First-principles data

HfMoN2 (space group P-3m1) | r²SCAN (remark: doubtful) | DOS within ~0.2 eV of EF 0.278 states/eV per atom
InBNSb (space group P3m1) | SevenNet-0 (machine-learned potential) (remark: doubtful: it relaxed to a cell whose proportions differ from the given one's by over 8%; without LO-TO splitting) | ω_max(Γ) 1034 cm-1
InSbSe2Te, 2D sheet | HSE | theoretical minimum direct energy gap 1.544 eV
Ce2ZrO6 (space group P-3m1), +0.8% isotropic strain within the (0001) plane | GGA-PBE | strain along the (0001) plane normal -0.899 %
L12 scandium trialuminide, ε_biax = +1.5% in the (001) plane, all other strains zero | GGA-PBE (remark: without LO-TO splitting) | ω_max(Γ) 317 cm-1
YMnSi (space group P4/nmm) | GGA-PBEsol | ρ 5.372 g/cm3 | average nearest-neighbor distance 2.565 Å | unit-cell edge length a 3.878 Å | lattice parameter c 7.067 Å | ⟨d⟩ from the Y site to its 8 NNs 2.964 Å; vs experiment: a = 3.97, c = 7.15 Å (powder)
BAlN2 (space group P3m1) | r²SCAN | mh* (harmonic average over directions) 0.789 m0
InSb3Se2Te4 (space group R3m) | SevenNet-0+D3(BJ) (machine-learned potential) | bulk modulus B 43 GPa
PbSiAs2 (space group R3m) | GGA-PBE (remark: doubtful) | Fermi-surface average of vF 6.825 10⁵ m/s
Sr2IrNiO6 (space group I4/m) | revTPSS (remark: doubtful: it includes the strain energy of another functional's geometry) | formation enthalpy -1.64 eV/atom
CsRbSnCl6 (space group F-43m) | GGA-PBE | theoretical minimum direct energy gap 2.607 eV
Ag2In (space group P6_3/mmc), P = 2.5 GPa | GGA-PBE | unit-cell edge length a 4.787 Å | lattice parameter c 5.791 Å | ρ 9.552 g/cm3 | average nearest-neighbor distance 2.808 Å | shortest In–neighbor distance in the first coordination shell 2.764 Å | longest center-to-vertex distance in the In coordination polyhedron 3.120 Å
rock-salt vanadium mononitride (space group Fm-3m) | GGA-PBEsol | bulk modulus B 345 GPa; vs experiment: VN (Fm-3m): bulk modulus = 268 GPa (single crystal, film, Voigt-Reuss-Hill average of measured single-crystal elastic constants)
Ba2ZnTeO6 (space group Fm-3m), +1% biaxial strain in the (001) plane | BLYP (remark: doubtful) | mh* (harmonic average over directions) 1.258 m0
LaRhSi3 (space group I4mm), strained +3.6% in shear between [100] and [001] | PET-MAD-S 1.6 (machine-learned potential) (remark: without LO-TO splitting) | ω_max(Γ) 341 cm-1
gamma-germanium(IV) nitride, +2% isotropic strain within the (111) plane | PET-OMat-S (machine-learned potential) | E_strain 12.87 meV/atom | mean biaxial stress (tension positive) 9.653 GPa
MgCd2ZnTe4 (space group I-4), -1% isotropic strain within the (001) plane | HSE06@PBE | theoretical minimum direct energy gap 1.824 eV
TaMoC2 (space group R-3m) | rSCAN | DOS within ~0.2 eV of EF 0.421 states/eV per atom | Fermi-surface average of vF 6.066 10⁵ m/s
indium (space group Im-3m) | DFT-LDA | DOS within ~0.2 eV of EF 0.449 states/eV per atom | Fermi-surface average of vF 15.18 10⁵ m/s
TiPdNi2Ge4 (space group Pm) | GGA-PBEsol | volume 14.8 Å³/atom
PbZnSe2 (space group P3m1) | GGA-PBE | lowest Γ-point phonon frequency excluding acoustic modes (imaginary reported as negative) 25.02 cm-1
Pb3ZrSn2O9 (space group P-3m1) | GGA-PBEsol | theoretical minimum direct energy gap 2.568 eV
Al3PAs2 (space group P3m1) | MS2 | mh* (harmonic average over directions) 0.320 m0
BaGa2Si2O8 (space group P-3) | MS2 (remark: doubtful: it includes the strain energy of another functional's geometry) | formation enthalpy -2.46 eV/atom